At the r²SCAN level, orthorhombic PbSi5 (Fmm2) shows a lattice constant a of 3.978 Å, a lattice constant b of 9.623 Å, a lattice constant c of 30.25 Å, a density of 3.989 g/cm³, a mean distance to the nearest neighbour of 2.407 Å and a shortest distance from Si to its first shell of neighbours of 2.355 Å.

According to r²SCAN, RuAgCu2 (P2/m) has a lattice constant a of 4.702 Å, a lattice constant b of 2.545 Å, a lattice constant c of 4.932 Å, a density of 10.24 g/cm³, a mean distance to the nearest neighbour of 2.545 Å and a β of the conventional cell of 112.6 °.

According to GGA-PBEsol, trigonal Al2CuCo3 (P3m1) (under 4.5 GPa pressure) has a lattice constant a of 2.581 Å, a lattice constant c of 11.81 Å, a density of 7.172 g/cm³, a mean distance to the nearest neighbour of 2.436 Å, a shortest distance from Cu to its first shell of neighbours of 2.499 Å and a longest distance from Cu to its first shell of neighbours of 2.581 Å.

At the HSE06+D3 level, trigonal Mo3Se4Te2 (P3m1) (under 1 GPa pressure) shows a lattice constant a of 3.322 Å, a lattice constant c of 20.40 Å, a density of 7.316 g/cm³, a mean distance to the nearest neighbour of 2.567 Å, a shortest distance from Te to its first shell of neighbours of 2.668 Å and a longest distance from Te to its first shell of neighbours of 2.668 Å.

At the rev-vdW-DF2 level, Mo3VS8 (P-6m2) (at 4.5 GPa) shows a lattice constant a of 3.127 Å, a lattice constant c of 23.23 Å, a density of 5.025 g/cm³, a mean distance to the nearest neighbour of 2.378 Å, a shortest distance from V to its first shell of neighbours of 2.330 Å and a longest distance from V to its first shell of neighbours of 2.330 Å.

At the HSE level, tetragonal ordered GaP0.875Sb0.125 (I-42m) shows a lattice constant a of 5.544 Å, a lattice constant c of 22.15 Å, a density of 4.373 g/cm³, a mean distance to the nearest neighbour of 2.384 Å, a shortest distance from Sb to its first shell of neighbours of 2.563 Å and a longest distance from Sb to its first shell of neighbours of 2.563 Å.

Experimentally, SeO2 (downeyite, P42/mbc) has a density of 4.15 g/cm³. At the r²SCAN+D3(BJ) level, gamma-selenium dioxide (Pmc2_1) shows a lattice constant a of 5.083 Å, a lattice constant b of 4.496 Å, a lattice constant c of 14.68 Å, a density of 4.395 g/cm³, a mean distance to the nearest neighbour of 1.691 Å and a shortest distance from O to its first shell of neighbours of 1.631 Å.

In the lab, Pd3Te2 (Cmcm) shows a density of 9.87 g/cm³ (Rh3Te2 type, X-ray density, X-ray diffraction). At the r²SCAN level, orthorhombic Pd3Te2 (Cmcm) shows a lattice constant a of 3.897 Å, a lattice constant b of 12.77 Å, a lattice constant c of 7.980 Å, a density of 9.612 g/cm³ and a mean distance to the nearest neighbour of 2.713 Å.

At the GGA-PBEsol level, cubic Al3Fe5 (Im-3m) shows a lattice constant a of 5.632 Å, a density of 6.696 g/cm³, a mean distance to the nearest neighbour of 2.439 Å, a shortest distance from Al to its first shell of neighbours of 2.439 Å and a longest distance from Al to its first shell of neighbours of 2.439 Å.

According to r²SCAN, rhombohedral PbNiH6 (R-3m) has a lattice constant a of 4.617 Å, a lattice constant c of 11.86 Å, a density of 6.188 g/cm³ and a mean distance to the nearest neighbour of 1.626 Å.

When Al2Ti (Cmmm) is measured, a = 3.959, b = 12.094, c = 4.032 Å (diffraction, on the paper's own axes). When unstrained Al2Ti (I41/amd) is measured, the density is 3.512 g/cm³ (X-ray density). According to r²SCAN, orthorhombic Al2Ti (Cmmm) (biaxially strained by +2.25% in the (100) plane) has a lattice constant a of 3.857 Å, a lattice constant b of 12.35 Å, a lattice constant c of 4.080 Å, a density of 3.481 g/cm³, a mean distance to the nearest neighbour of 2.738 Å and a shortest distance from Al to its first shell of neighbours of 2.713 Å.

As measured, AgAlO2 (Pna21) has a = 5.431, b = 6.98, c = 5.375 Å (diffraction, on the paper's own axes). According to r²SCAN, orthorhombic silver aluminate (biaxially strained by +0.5% in the (001) plane) has a lattice constant a of 5.419 Å, a lattice constant b of 7.003 Å, a lattice constant c of 5.391 Å, a density of 5.417 g/cm³, a mean distance to the nearest neighbour of 1.907 Å and a shortest distance from O to its first shell of neighbours of 1.755 Å.

At the r²SCAN level, orthorhombic NiPtMoV (Pmmm) shows a lattice constant a of 3.602 Å, a lattice constant b of 3.785 Å, a lattice constant c of 3.955 Å, a density of 12.34 g/cm³ and a mean distance to the nearest neighbour of 2.612 Å.

According to r²SCAN, Sn2Pb2GeSTe4 (Imm2) (+0.5% biaxial strain in the (001) plane) has a lattice constant a of 4.453 Å, a lattice constant b of 22.19 Å, a lattice constant c of 6.472 Å, a density of 6.579 g/cm³, a mean distance to the nearest neighbour of 2.900 Å and a shortest distance from Te to its first shell of neighbours of 2.997 Å.

When C26H28N4O2 (P21/c) is measured, a = 6.186 Å (single crystal, 243 K, single-crystal X-ray diffraction, on the paper's own axes). According to rVV10, monoclinic C26H28N4O2 (P2_1/c) (under 1 GPa pressure) has a lattice constant a of 6.062 Å, a lattice constant b of 15.08 Å, a lattice constant c of 11.96 Å, a density of 1.427 g/cm³, a mean distance to the nearest neighbour of 1.144 Å and a shortest distance from O to its first shell of neighbours of 1.250 Å.

At the r²SCAN level, GaAl6P2As5 (Imm2) shows a lattice constant a of 3.973 Å, a lattice constant b of 3.974 Å, a lattice constant c of 39.26 Å, a density of 3.580 g/cm³ and a mean distance to the nearest neighbour of 2.427 Å.